DFT results

formula, symmetry, case, theory, remark, result, experiment
BiSBr, P21/m, -, GW (G0W0@PBE), -, computed Eg 2.22 eV, BiSBr (Pnma): band gap = 1.95 eV (experimental value quoted from Springer Materials)
SiGe7, I-42m, -, PET-OMat-S (machine-learned potential), -, mean atomic volume 23.4 Å³ per atom, -
MgCd2Hg2Se5, Imm2, -, PET-OMAD-S (machine-learned potential), -, bulk modulus B 49 GPa, -
GeSiC, P3m1, -3% uniaxial strain along [0001], r²SCAN+SOC, -, mean atomic volume 13.9 Å³ per atom, -
CaCu2SiS4, I-42m, +0.8% axial strain in the [100] direction, PBEsol, -, ε(0) 10.8, -
Na3AuSe2, R-3c, constrained to the Na3AuS2 lattice, DD-r²SCANH, -, computed minimum vertical band gap 4.362 eV, -
ordered In0.6Al0.4P0.6As0.4, R3m, -, r2SCAN, -, "lowest zone-center optical phonon frequency (negative if imaginary) 39.18 1/cm; mean phonon thermal conductivity κph at a temperature of 300 K 21.03 W m⁻¹ K⁻¹; κph(300 K) perpendicular to the c axis 25.77 W m⁻¹ K⁻¹; mean phonon thermal conductivity κph at 300 K, excluding phonon-isotope scattering 21.07 W m⁻¹ K⁻¹", -
YLuF2Cl4, C2, -, PBEsol, -, ΔEf -2.91 eV per atom, -
Cd2HgS2Te, Imm2, "(010) biaxial strain, ε = +3%", HSE06, -, mean atomic volume 29.5 Å³ per atom, -
Al4ZrTiO10, Amm2, -, r2SCAN, -, ΔEf -3.33 eV per atom, -
Sc2CdGa3, P3m1, -, PET-OMat-S (machine-learned potential), -, stiffness matrix element C44 56.34 GPa; ν_VRH 0.251; polycrystalline longitudinal sound velocity 4.747 km/s; transverse wave speed cT in a polycrystalline solid 2.736 km/s; Debye characteristic temperature from elastic data 337.6 K, -
Na2LiTlI4, Cmmm, "(010) biaxial strain, ε = +1%", r2SCAN, -, mean atomic volume 35.1 Å³ per atom, -
ZrPd2Au, I4/mmm, -, OFR2, -, computed Eg 0.00 eV, -
BaSn2S3, I4/mmm, -, PBEsol, doubtful: the gap is so narrow that the bands may be inverted, directional harmonic mean hole mass ⟨1/mh*⟩⁻¹ 0.092 m₀, -
K2CdSnO4, I-4, -, r2SCAN, -, directional harmonic mean hole mass ⟨1/mh*⟩⁻¹ 1.677 m₀, -
AsSe2S3F, P1, -, PET-MAD-S 1.6+D3(BJ) (machine-learned potential), -, ΔEf -0.42 eV per atom, -
IrGe, P213, -, HISS, -, mean atomic volume 14.1 Å³ per atom, IrGe (Pnma): volume = 15.37 Å³/atom (diffraction)
Ca2ZnSi, Amm2, -, r²SCAN-L, -, ΔEf -0.42 eV per atom, -
B3As2Sb, I-4m2, -, PBEsol, -, computed Eg 0.75 eV, -
Y6Al2N, Fm-3m, -, PBEsol, -, mean atomic volume 23.7 Å³ per atom, -
SrCaMgAsP, Cmc21, -, PBEsol, -, Hill-averaged shear modulus GH 32.42 GPa; Young's modulus (Voigt–Reuss–Hill average) 79.10 GPa; ν_VRH 0.220; polycrystalline longitudinal sound velocity 5.127 km/s; transverse wave speed cT in a polycrystalline solid 3.072 km/s, -
Ga3AlN4, I-42m, +2.4% biaxial strain in the (001) plane, PET-MAD-S 1.6 (machine-learned potential), -, mean atomic volume 11.4 Å³ per atom, -
ordered GaP0.2As0.4Sb0.4, Imm2, -, HSE06, -, ΔEf -0.34 eV per atom, -
Hf3WO8, Immm, on the lattice of Ir3WO8, r2SCAN, -, lowest zone-center optical phonon frequency (negative if imaginary) -154.5 1/cm, -